Calculated properties

## Ba2HfVO6 (No. 123)
rSCAN results
calculated band gap: 0.00 eV

## Sr2HfSnO6 (P4/mmm)
HSE06@PBE results
calculated band gap: 4.44 eV

## bismuth scandate (No. 161)
DFT (PBEsol) results
calculated band gap: 3.07 eV

## spinel Y2CdS4 (Fd-3m), -1.5% biaxial strain in the (001) plane
GLLB-SC results
calculated band gap: 2.48 eV

## Sc2Se2Te (R3m), -1.5% biaxial strain in the (0001) plane
HSE06 hybrid DFT results
calculated band gap: 0.56 eV

## SnSSe, 2D form
DFT-LDA results
calculated band gap: 0.82 eV

## Mg3ZnO4 (Pm-3m)
DFT-LDA results
calculated band gap: 2.08 eV

## perovskite potassium nickel trifluoride (No. 221)
WC results
remark: doubtful
calculated band gap: 0.00 eV
experiment: band gap 6.2 eV (cubic perovskite, approximate value)

## ordered In0.25Sc0.25Al0.5N (No. 156), at 9 GPa
HSE06 hybrid DFT results
calculated band gap: 2.82 eV

## CaCd2Sb2 (P-3m1), on the lattice of CaMg2Sb2
LAK results
calculated band gap: 0.71 eV

## pyrochlore lutetium titanate
HSE06 hybrid DFT results
calculated band gap: 4.15 eV

## Sr2ScTaO6 (No. 123), +3.6% shear strain between [110] and [001]
DFT (PBE) results
calculated band gap: 1.48 eV

## ordered TiSi0.625Ge0.375 (No. 10), +1.5% biaxial strain in the (001) plane
r2SCAN meta-GGA results
calculated band gap: 0.00 eV

## ordered In0.75Ga0.25Se0.5S0.5 (No. 156), -1.5% biaxial strain in the (0001) plane
HSE06@PBE results
calculated band gap: 1.61 eV

## PbAl2SnO6 (No. 44)
HSE06@PBE results
calculated band gap: 1.89 eV

## potassium germanium iodide (No. 221)
B3LYP results
calculated band gap: 1.27 eV

## BaHfO2F2 (R3m)
HSE06@PBE results
calculated band gap: 6.39 eV

## PtPdSe4 (No. 14), -2% uniaxial strain along [001]
SCAN results
calculated band gap: 0.47 eV

## CoNi3Si8 (Pmmm), -1% biaxial strain in the (001) plane
r2SCAN meta-GGA results
calculated band gap: 0.00 eV

## RbBe2BO3F2 (No. 155), on the lattice of KBe2BO3F2
HSE06@PBE results
calculated band gap: 8.28 eV
experiment: unstrained RbBe2BO3F2 (R32): optical gap 7.75 eV (UV absorption edge)

## ZrSn3Se8 (P-3m1)
HSE06 hybrid DFT results
calculated band gap: 0.92 eV

## Li5TaO5 (No. 12), +1.6% uniaxial strain along [100]
DFT-LDA results
calculated band gap: 3.64 eV

## Ta2O5 (Cm), +4.5% uniaxial strain along [001]
GLLB-SC results
calculated band gap: 5.29 eV
experiment: unstrained Ta2O5 (phase not stated): band gap 4.2 eV (300 K)

## KSrZrNbO6 (No. 129), +1.5% biaxial strain in the (001) plane
HSE06@PBE results
calculated band gap: 2.97 eV

## CaHgBi (No. 216)
DFT (PBEsol) results
calculated band gap: 0.00 eV

## SrBi2TiO6 (R32)
LAK results
calculated band gap: 0.99 eV

## zinc-blende MgSe (F-43m)
HSE06@PBE results
calculated band gap: 3.44 eV
experiment: band gap 4.05 eV (zinc blende, 300 K)

## Pd2Cu2InSnBi2 (No. 156)
r2SCAN meta-GGA results
calculated band gap: 0.00 eV

## In2Ga3AlSb6 (No. 156)
r2SCANh results
calculated band gap: 0.43 eV

## wurtzite aluminum nitride, +1.5% biaxial strain in the (0001) plane
GW (G₀W₀@PBE) results
calculated band gap: 5.68 eV
experiment: unstrained AlN (P63mc): band gap 6.02 eV

## GST124, 2D form, +2% biaxial strain in its plane
HSE06 hybrid DFT results
calculated band gap: 0.41 eV

## RuNi (No. 166), -1.6% biaxial strain in the (0001) plane
PW91 results
calculated band gap: 0.00 eV